Calculated properties

compound, space group, case, theory, remark, result, expt.
AlInPSb, Cm, -, DFT (PBE), -, ΔE_f -0.23 eV per atom, -
NaCl-type AlAs, -, "As_Al⁰, 54-atom cell", r2SCAN meta-GGA, -, average nearest-neighbor outward relaxation at the defect site 0.033 angstrom; largest displacement magnitude among host-lattice atoms 0.033 angstrom, -
chalcopyrite ZnSiAs2(110) surface, -, 7.9 Å film, DFT (PBEsol), -, mean NN distance 2.356 angstrom; slab thickness d between the centres of the outermost atoms 6.757 angstrom; separation of the closest pair of atoms 2.272 angstrom, -
orthorhombic RbCl, "Cmmm, orthorhombic", "Se_Cl, under -1.2% of biaxial strain in the (110) plane, 1 in 16", DFT (PBEsol), -, theoretical maximum gap around the Fermi energy 3.410 eV; theoretical E_LUMO − E_HOMO 0.308 eV, undoped RbCl (Fm-3m): band gap 8.3 eV
trigonal Co2NiSi6(11-20) surface, "P-3m1, trigonal", 7.5 Å film, r2SCAN meta-GGA, -, average DOS within approximately ±0.2 eV of the Fermi level 0.509 states/eV per atom, -
tetragonal Al2RuCo(110) surface, "P4/mmm, tetragonal", 4.1 Å film, DFT (PBEsol), -, surface energy σ 2.58 J m-2, -
CrTaO4, Cmmm, "(010) surface, 13.1 Å film", DFT (PBEsol), "doubtful: differences from other cells or methods may come from unequal k-meshes, smearings or other settings", maximum spin magnetic moment on a single atom 2.304 Bohr magnetons, -
monoclinic CSi5, "C2/m, monoclinic", -, DFT (PBE), -, average DOS within approximately ±0.4 eV of the Fermi level 0.075 states/eV per atom; Voigt–Reuss–Hill shear modulus 74.06 GPa; Young's modulus (Voigt–Reuss–Hill average) 181.2 GPa; polycrystalline Poisson's ratio ν (Hill average) 0.223; estimated Vickers hardness (empirical correlation) 11.18 GPa; longitudinal sound speed in the polycrystalline material 9.017 km/s, -
t-Te(0001) surface, -, 15.9 Å film, DFT-LDA, -, surface energy σ 0.56 J m-2, -
tetragonal CoCuLaGe2(100) surface, "I-4m2, tetragonal", 4.1 Å film, DFT (PBEsol), -, mean NN distance 2.380 angstrom; slab thickness d between the centres of the outermost atoms 2.988 angstrom; separation of the closest pair of atoms 2.338 angstrom, -
akimotoite (MgSiO3), -, "(11-20)-oriented surface, 4.7 Å film", DFT-LDA, -, surface energy σ 1.64 J m-2, -
monoclinic Ni4MoTi, "C2/m, monoclinic", -, DFT (PBEsol), -, cell volume per atom 11.9 Å³ per atom, -
rhombohedral AlGaO3, "R32, rhombohedral", -, MACE-MPA-0 (machine-learned potential), -, cell volume per atom 9.3 Å³ per atom, -
AlZr2N MAX phase, -, "Ge_Al, 12.5% Ge", AM05, -, average DOS within approximately ±0.4 eV of the Fermi level 0.373 states/eV per atom, -
tetragonal Fe2GdSb2(101) surface, "I4/mmm, tetragonal", 3.8 Å film, PET-OMat-S (machine-learned potential), -, surface energy σ 0.65 J m-2, -
SnNb3Se8, -, 2D sheet, DFT (PBEsol), -, average DOS within approximately ±0.4 eV of the Fermi level 0.486 states/eV per atom, -
rhombohedral Mg2SiGeO6, "R3, rhombohedral", -, r2SCAN+rVV10, -, cell volume per atom 9.2 Å³ per atom, -
wurtzite InP, P63mc, "(11-20) surface, 6.3 Å film", HSE06@PBE, -, theoretical lowest direct band-gap energy E_dir 2.115 eV, "InP (P63mc): band gap 1.42 eV (nanostructure, 300 K, photoluminescence)"
trigonal ordered Cd0.5Zn0.5Te(11-20) surface, "P3m1, trigonal", 11.0 Å film, PBE0@PBE, -, theoretical lowest direct band-gap energy E_dir 2.993 eV, -
C49 TiSi2, -, "Si_Ti⁰, 30-atom cell, Si-rich", PET-OMAD-S (machine-learned potential), -, ΔE_f 2.14 eV, -
ordered W0.5Mo0.5Si2, -, "(100)-oriented slab, about 8 Å thick ({001} on the underlying tetragonal axes), with Ge for the outermost Si", DFT (PBEsol), -, mean NN distance 2.603 angstrom; thickness t measured between outermost atomic centres 6.695 angstrom; minimum distance d_min from a substitution site to any atom in the rest of the slab 2.671 angstrom, -
TaSTe, R3m, "sheet, 4 layers", DFT-LDA, doubtful, work function φ 5.13 eV, -
CoCu2, -, "(0001) film, about 13 Å thick ({111} on the underlying cubic axes), with Au for the outermost Cu", rVV10, -, net magnetization 0.54 μB per atom, -
ScGaN2, Imma, "neutral N vacancy (next to 3 Ga and 3 Sc), 32-atom cell", r2SCAN meta-GGA, -, average nearest-neighbor outward relaxation at the defect site -0.005 angstrom; largest displacement magnitude among host-lattice atoms 0.296 angstrom, -
orthorhombic AuAgTe(100) surface, "Cmcm, orthorhombic", 6.6 Å film, PBEsol+D3(BJ), -, CBM depth below vacuum 3.98 eV, -
Heusler GaMnCo2, -, -, DFT (PBE), -, ΔE_f -0.20 eV per atom, "formation enthalpy -0.312 eV/atom (powder, 298 K, high-temperature direct synthesis calorimetry)"
monoclinic ordered Hf0.5Zr0.5O2(010) surface, "Pc, monoclinic", 15.7 Å film, rev-vdW-DF2, -, CBM depth below vacuum 3.75 eV, -
monoclinic ordered SnS1.5Se0.5, "C2/m, monoclinic", "2D sheet, 2 layers", HSE06@PBE, -, theoretical band gap 1.87 eV, -
orthorhombic TiHfGe2Si2, "F222, orthorhombic", "Sn_Si, 8.33% Sn", DFT (PBE), -, average DOS within approximately ±0.4 eV of the Fermi level 0.368 states/eV per atom, -
reidite-type HfSiO4(001) surface, -, 5.3 Å film, DFT (PBE), -, theoretical lowest direct band-gap energy E_dir 4.538 eV, -
CsRbCd2Br6, Fm-3m, -, r2SCAN meta-GGA, -, CBM effective mass 0.19 m_0, -
orthorhombic ordered In0.5Ga0.5P, "Pmn21, orthorhombic", "Fe_Ga, 1 in 8", DFT (PBEsol), "doubtful: the moment doesn't fit the electron count, so bands are partly filled on this k-mesh", net spin magnetization integrated over the cell 3.889 Bohr magnetons; maximum spin magnetic moment on a single atom 2.690 Bohr magnetons, -